DFT-LDA predicts that PtCoBa2N (P4/mmm, tetragonal) has a near-Fermi-level density of states (DOS, window half-width ≈ 0.4 eV) of 0.551 states/eV per atom and a maximum site-projected spin moment of 0.546 Bohr magnetons.
r2SCAN meta-GGA predicts that Ti5RuFe4 (P4/mmm) (+0.8% uniaxial strain along [110]) has a theoretical energy band gap of 0.0 eV.
optB88-vdW gives Al6Ga2N4Sb3As (Cm, monoclinic) (+3% uniaxial deformation along [010]) a near-Fermi-level density of states (DOS, window half-width ≈ 0.4 eV) of 0.191 states/eV per atom.
DFT (PBEsol) predicts that Ta3CdN (Cmcm) has a lowest Γ-point phonon frequency excluding acoustic modes (imaginary reported as negative) of 71.40 cm-1.
optB86b-vdW predicts that Fe2NbSr3Se9 (P-3m1, trigonal) has a magnetization M of 0.4 μB per atom.
SevenNet-l3i5 (machine-learned potential) gives W5Si3 (I4/mcm, tetragonal) (+0.8% equibiaxial strain in (110)) an E(ε) − E(0) of 2.227 meV/atom and a ⟨σ∥⟩ (tension positive) of 3.027 GPa.
HSEsol gives ZnHg2Cd3Se6 (P3m1, trigonal) (at the lattice parameters of Cd3Hg2ZnS6) a theoretical minimum direct energy gap of 0.882 eV.
r2SCAN meta-GGA predicts that ZrLaAs2 (R-3m, rhombohedral) has a formation energy from the elements of -1.6 eV per atom.
HSE06 hybrid DFT predicts that CuZn3O (Pm-3m, cubic) (at the lattice parameters of Ni3CuO) has a near-Fermi-level density of states (DOS, window half-width ≈ 0.2 eV) of 0.129 states/eV per atom.
DFT-LDA gives Mo3W4 (R-3m, rhombohedral) a near-Fermi-level density of states (DOS, window half-width ≈ 0.2 eV) of 0.530 states/eV per atom.
HSE06 hybrid DFT gives Cu2Sc2Sr3O5Se2 (I4/mmm, tetragonal) a theoretical minimum direct energy gap of 2.793 eV. As measured, it has a band gap of 2.9 eV.
HISS predicts that Al3InN3Sb (Cm, monoclinic) has a theoretical energy band gap of 0.0 eV.
HSE06 hybrid DFT gives PtLi4O4 (I4/m, tetragonal) (remark: doubtful: it relaxed to a cell whose proportions differ from the given one's by over 8%) a cell volume per atom of 10 Å^3/atom.
DFT (PBEsol) gives AgCs2SiBr5Cl (I4mm, tetragonal) a near-Fermi-level density of states (DOS, window half-width ≈ 0.2 eV) of 0.119 states/eV per atom, a polycrystalline shear modulus in the Voigt-Reuss-Hill approximation of 13.44 GPa, a Young's modulus (Voigt–Reuss–Hill average) of 35.08 GPa, a c11 of 48.27 GPa, a c12 of 26.01 GPa and a c13 of 19.64 GPa.
MVS predicts that Cd4Hg2S3Se3 (P3m1, trigonal) (+1.6% equibiaxial strain in (0001)) has a theoretical minimum direct energy gap of 1.267 eV.
GFN1-xTB (tight binding) gives brookite TiO2 (Pbca, orthorhombic) (shear strain of +6.75% between the [010] and [001] directions) an E(ε) − E(0) of 8.450 meV/atom and a shear stress of 4.192 GPa.
DFT (PBEsol) predicts that TcSr2O4 (I4/mmm, tetragonal) has a cell volume per atom of 13 Å^3/atom.
HSE06 hybrid DFT predicts that BaSeBr (Immm, orthorhombic) (at the lattice parameters of BaSBr) has a theoretical energy band gap of 2.7 eV.
HSE06 hybrid DFT predicts that Lu2ScAlO6 (C2/m) has a theoretical energy band gap of 5.6 eV.
DFT-LDA gives ReWMoNbSe8 (Pmm2, orthorhombic) (+0.75% equibiaxial strain in (010)) a near-Fermi-level density of states (DOS, window half-width ≈ 0.4 eV) of 0.412 states/eV per atom.
r2SCAN meta-GGA predicts that Nb5Ta (P-62m) (on the lattice of Hf5Ta) has a mean nearest-neighbour (NN) spacing of 3.068 Å and an average distance from the Nb site to its 12 nearest neighbors of 3.132 Å.
DFT (PBEsol) gives IrCo5Ti6 (Immm, orthorhombic) (-2% uniaxial deformation along [010]) a lattice parameter along the a axis of 4.237 Å, a lattice parameter b of 5.816 Å, a unit-cell parameter c of 12.69 Å, a D_calc of 8.219 g/cc, a mean nearest-neighbour (NN) spacing of 2.545 Å and a minimum first-shell distance around Ir of 2.595 Å.
DFT-LDA gives CrVO4-type PVO4 (Cmcm, orthorhombic) (up-up-down-down spin configuration) a theoretical energy band gap of 0.0 eV.
HSE06 hybrid DFT predicts that AgNCO (Cmcm) has a theoretical energy band gap of 3.2 eV. In the lab, it shows an optical gap of 4.0 eV (optical).